DFT results

B1 aluminium nitride by HSE06@PBE → calculated band gap 5.98 eV; vs expt.: AlN (2H, P63mc): band gap 6.2 eV (300 K)
wurtzite gallium monophosphide, (10-10)-oriented surface, 10.0 Å slab by GLLB-SC → calculated direct band gap 2.433 eV; vs expt.: GaP (P63mc): band gap 2.19 eV (nanostructure, film, 10 K, photoluminescence excitation)
tetrataenite (FeNi), (101)-oriented surface, 10.1 Å slab by RPBE (remark: doubtful: it includes the strain energy of another functional's geometry) → specific surface energy 2.16 J m⁻²
Ni2MnGa, (100) film, about 8 Å thick ({110} on the underlying tetragonal axes), with W for the outermost Mn by DFT (PBEsol) → density of states within about 0.2 eV of the Fermi energy 0.912 states/eV per atom, spin polarization around the Fermi energy 5.77 %, max. atomic spin moment m<sub>s</sub> 3.008 μB
cubic dimagnesium germanide, (111)-oriented surface, 7.3 Å slab by HSE06@PBE → calculated band gap 1.16 eV; vs expt.: bulk Mg2Ge (antifluorite, Fm-3m): band gap 0.54 eV (298 K)
SnGeSi in P3m1, Al<sub>Ge</sub> (next to 3 Ge and 1 Si), 1/12 substitution by r2SCAN meta-GGA → lattice parameter along the a axis 4.167 Å, c-axis lattice parameter 20.53 Å, average distance from the dopant site to its 4 nearest neighbors 2.501 Å, lattice volume change on a per-atom basis -0.087 %
ordered In<sub>0.5</sub>Ga<sub>0.5</sub>Se in P3m1, isolated sheet, 1 layer thick by PET-OMat-S+D3(BJ) (machine-learned potential) → enthalpy of formation -0.44 eV atom⁻¹
dicesium oxide in R-3m, (11-20)-oriented surface, 8.5 Å slab by HSE06 hybrid DFT → ionization potential 2.60 eV